Computed values

| crystal | symmetry | case | theory | remark | result | lab value |
|---|---|---|---|---|---|---|
| Sc2HfPt3 | Immm | - | SevenNet-l3i5 (machine-learned potential) | - | ΔEf -1.2 eV atom⁻¹ | - |
| Ti3GaC | Cmcm | -0.8% strain applied along the [001] axis | DFT (r2SCAN) | - | cell length a 3.138 Å; lattice parameter b 10.70 Å; unit-cell parameter c 8.334 Å; volumetric mass density 5.351 g/cm^3; average nearest-neighbor distance ⟨dNN⟩ 2.228 Å; smallest first-neighbour distance of titanium 2.107 Å | - |
| Fr2ZnF5 | P4/mmm | +1% strain applied along the [110] axis | DFT (r2SCAN) | without LO-TO splitting | highest optical phonon frequency at Γ 471 1/cm | - |
| Hf3Nb5Ru4 | I4/mmm | -2% uniaxial strain along [001] | DFT (r2SCAN) | - | theoretical band gap 0.0 eV | - |
| BeCaSnSiP4 | I-4 | - | hybrid DFT (HSE06) | - | theoretical minimum direct band gap 1.898 eV | - |
| alpha-NSe | - | under 2 GPa | r²SCAN+D3(BJ) | - | atomic volume 17 Å^3/atom | - |
| ordered Mg0.5Zn0.5Y | P4/mmm | - | vdW-DF2 | - | electronic density of states near the Fermi level (within about 0.2 eV) 1.238 states/eV per atom; average vF 2.173 10⁵ m/s; Hill shear modulus 21.35 GPa; modulus of elasticity (Hill average) 55.48 GPa; elastic tensor component C11 66.08 GPa; elastic tensor component C12 36.10 GPa | - |
| Li2O (lithium oxide) | Fm-3m | +1.6% strain applied along the [110] axis | DFT (LDA) | - | atomic volume 8 Å^3/atom | unstrained Li2O (Fm-3m): volume 8.23 Å³/atom (diffraction) |
| CaMnSi2O6 | R-3 | - | DFT (PBEsol) | without LO-TO splitting | highest optical phonon frequency at Γ 1043 1/cm | - |
| ordered Ba0.25Ca0.75Ge2 | R32 | -1.5% strain applied along the [0001] axis | DFT (r2SCAN) | - | softest optical mode frequency at q = 0 (negative if unstable) -44.86 1/cm | - |
| Co3Ni | Pm-3m | at 6 GPa | HISS | - | theoretical band gap 0.0 eV | - |
| NaAuSe2 | C2/m | - | PET-OMAD-S (machine-learned potential) | - | Hill shear modulus 10.98 GPa; modulus of elasticity (Hill average) 29.28 GPa; Hill-averaged Poisson ratio 0.334; isotropic aggregate VP 2.681 km s⁻¹; isotropic aggregate VS 1.338 km s⁻¹; Debye temperature (elastic) 151.7 K | - |
| PtNi2Ga | P4/mmm | - | hybrid DFT (HSE06) | - | ΔEf -0.5 eV atom⁻¹ | - |
| LaNiO3 | Imma | - | DFT (PBEsol) | without LO-TO splitting | highest optical phonon frequency at Γ 606 1/cm | - |
| IrRhPt4Al6 | I4/mmm | - | DFT (PBEsol) | - | ΔEf -1.0 eV atom⁻¹ | - |
| K3Na3O2S | Cm | - | DFT (r2SCAN) | - | isotropic aggregate VS 2.319 km s⁻¹; Debye temperature (elastic) 266.4 K | - |
| CaLaS2 | P4/mmm | - | DFT (PBEsol) | - | incompressibility 76 GPa | - |
| ordered Sr0.5Ca0.5CuSi | P4mm | - | DFT (r2SCAN) | - | bulk resistivity at room temperature 23 uOhm cm | - |
| Ga3AlN3As | R3m | - | hybrid DFT (HSE06) | - | theoretical band gap 0.4 eV | - |
| AlBN2 | R3m | under 5 GPa | hybrid DFT (HSE06) | - | theoretical band gap 4.2 eV | - |
| VSSe | P3m1 | - | HSE06+D3(BJ) | - | atomic volume 18 Å^3/atom | - |
| ordered Cs0.75Rb0.25PbI3 | Pm | - | AM05 | doubtful: it includes the strain energy of another functional's geometry | energy relative to the composition-weighted average of CsPbI3 and RbPbI3 in their Pnma forms -0.079 meV atom⁻¹ | - |
| L10 MnPd | P4/mmm | - | DFT (PBEsol) | not the ground state | electronic density of states near the Fermi level (within about 0.2 eV) 0.447 states/eV per atom; near-EF spin polarization -39.72 %; largest local magnetic moment (spin contribution) 3.950 μ_B | MnPd (CuAuI type, P4/mmm): ordered moment 4.4 μB (for Mn, 298 K, neutron diffraction) |
| MoGeSi | C2/c | - | DFT (PBEsol) | - | atomic volume 14 Å^3/atom | - |